| Crystal | Symmetry | Case | experiment | Theory | Remark | Result |
|---|---|---|---|---|---|---|
| WMoS2Te2 | P-6m2 | under biaxial strain of +4.5% in the (0001) plane | - | PBE+D3(BJ) | - | cell length a 3.465 angstrom; c 12.63 angstrom; D_calc 7.571 g cm⁻³; mean nearest-neighbour distance 2.601 angstrom; shortest W nearest-neighbour distance 2.720 angstrom; distance from tungsten to the furthest atom in its first coordination sphere 2.720 angstrom |
| Ti8BiO7 | Cmmm | +2.4% (001) biaxial strain, out-of-plane dimension fixed | - | DFT-PBE | - | mean nearest-neighbour distance 2.098 angstrom; shortest Ti nearest-neighbour distance 2.012 angstrom; distance from titanium to the furthest atom in its first coordination sphere 2.115 angstrom |
| 2H-niobium disulfide | - | at a pressure of 6 GPa | - | PBE+D3(BJ) | - | electronic DOS in a window of about ±0.2 eV centered on the Fermi energy 0.833 states/eV per atom |
| magnesium titanate | R-3c | at a pressure of 6 GPa | - | DFT-PBEsol | - | volume strain εV -2.818 % |
| Fe3RhN | Pm-3m | - | - | DFT (LDA) | - | ΔEf -0.20 eV atom⁻¹ |
| MnFe2PtNi8 | Pmm2 | - | - | DFT-PBEsol | - | cell length a 3.550 angstrom; lattice parameter b 3.556 angstrom; c 10.59 angstrom; D_calc 10.32 g cm⁻³; mean nearest-neighbour distance 2.471 angstrom |
| HfTi2SiO8 | Pmmm | keeping the HfTi2GeO8 lattice | - | DFT-PBEsol | - | mean nearest-neighbour distance 1.931 angstrom; average Si-site bond length (6 nearest neighbors) 1.916 angstrom |
| Pd2Ag3Cu2Ga | Pmmm | keeping the Ni2Ag3Cu2Ga lattice | - | DFT-PBE | - | computed Eg 0.00 eV |
| In2AlAsSb2 | P3m1 | under biaxial strain of +3% in the (0001) plane | - | WC | doubtful: the gap is so narrow that the bands may be crossed or inverted | computed min. direct gap 0.076 eV |
| Lu3CrPbO8 | Cmcm | - | - | PBE+U | - | largest local spin magnetic moment μ_spin 1.100 Bohr magnetons |
| CuScSn2O6 | R3 | on the lattice of CuAlSn2O6 | - | DFT-PBE | - | mean nearest-neighbour distance 2.014 angstrom; average Sc-site bond length (6 nearest neighbors) 2.099 angstrom |
| CuInOS | Pmm2 | - | - | MACE-MPA-0 (machine-learned potential) | - | Hill shear modulus 18.33 GPa; E_Hill 50.24 GPa; νH 0.370; aggregate compressional wave velocity VP 4.099 km/s; S-wave velocity of the polycrystalline material 1.862 km/s; Debye temperature (elastic) 239.5 K |
| Ga3ScO6 | R3 | - | - | DFT-PBE | - | computed min. direct gap 3.214 eV |
| alpha-CdSO4 | Pmn21 | - | volume = 12.12 Å³/atom (diffraction) | DFT-PBEsol | - | atomic volume 12.3 Å³/atom |
| BaSrHf2O6 | P4/mmm | on the lattice of BaSrTi2O6 | - | PBE0 | - | computed min. direct gap 6.302 eV |
| HfZr2TiN4 | C2/m | - | - | PET-MAD-S 1.6 (machine-learned potential) | - | atomic volume 11.4 Å³/atom |